Task: estimate the DFT (PBE) result for BaGaGeH in P3m1 (+4.5% biaxial strain in the (11-20) plane).
Answer: lattice constant a 4.505 Å, lattice constant c 5.465 Å, density 5.011 g/cm³ and strain normal to the (11-20) plane -1.695 %
As measured, unstrained BaGaGeH (P3m1) has a = 4.334, c = 5.189 Å (diffraction).

Q: What does DFT (PBEsol) give for MnRuAs in P6̄2m (at 1.5 GPa)?
A: The lattice constant a is 6.426 Å, the lattice constant c is 3.558 Å, the density is 9.042 g/cm³, the mean distance to the nearest neighbour is 2.483 Å, the shortest distance from Ru to its first shell of neighbours is 2.422 Å and the longest distance from Ru to its first shell of neighbours is 2.430 Å.
Measurements on MnRuAs (P-62m) at ambient pressure find a = 6.518, c = 3.619 Å.

Q: What does DFT (PBE) give for ZrCrCo₂ in P6₃mc?
A: The lattice constant a is 4.832 Å and the lattice constant c is 16.20 Å.

Q: What does DFT (PBE) give for MgGeN2 in R3m (-1% biaxial strain in the (0001) plane)?
A: The lattice constant a is 3.202 Å, the lattice constant c is 16.39 Å, the density is 4.277 g/cm³, the mean distance to the nearest neighbour is 1.885 Å, the shortest distance from Mg to its first shell of neighbours is 1.997 Å and the longest distance from Mg to its first shell of neighbours is 2.163 Å.
Measurements on unstrained MgGeN2 (Pna21) find a density of 4.41 g/cm³ (X-ray density, X-ray powder diffraction).